optB88-vdW predicts that a neutral missing S atom (VS) (site 3 of 5) in a sheet of Sc4SeS5 (supercell size: 30 atoms) (remark: doubtful) has an ionization potential of 5.4 eV.
As measured, TiO2 (P42/mnm) has an ionisation energy of 7.36 eV (single crystal, (001) face, photoelectron spectroscopy). PBEsol gives the (001) facet of TiO2(B) (d_slab = 6.3 Å) an ionization potential of 6.9 eV.
HSE06 predicts that ZnMgO2 (11-20) [P3m1, trigonal] (d_slab = 6.6 Å) has an ionization potential of 7.0 eV.
PBEsol+D3 predicts that AlGa3P2As2 (010) [Cm, monoclinic] (d_slab = 9.9 Å) has an ionization potential of 5.2 eV.
PBE gives SnSi3 (11-20) [P3m1, trigonal] (8.0 Å film with H-terminated surfaces) an ionization potential of 4.7 eV.
PBE predicts that a slab model of the (110) surface of SrS (roughly 8 Å in thickness, outermost Sr sites occupied by Sn) has an ionization potential of 5.2 eV.
PBE predicts that AlIn3N4 (11-20) [P3m1, trigonal] (d_slab = 5.1 Å) has an ionization potential of 5.2 eV.
PBEsol gives Ca2SbCl (11-20) [P3m1, trigonal] (d_slab = 11.4 Å) an ionization potential of 4.0 eV.
HSE06 predicts that a free-standing 2D crystal of MnPS3 [C2/m, monoclinic] (1L) (remark: not the ground state) has an ionization potential of 6.3 eV.
HSE06@PBE predicts that Zn4SSe2Te (11-20) [P3m1, trigonal] (d_slab = 6.0 Å) has an ionization potential of 6.2 eV.
PBEsol gives Al2NP (11-20) [R3m, rhombohedral] (d_slab = 3.4 Å) an ionization potential of 5.9 eV.
r²SCAN predicts that wurtzite MgSe (11-20) [P6_3mc, hexagonal] (d_slab = 10.6 Å) has an ionization potential of 6.5 eV.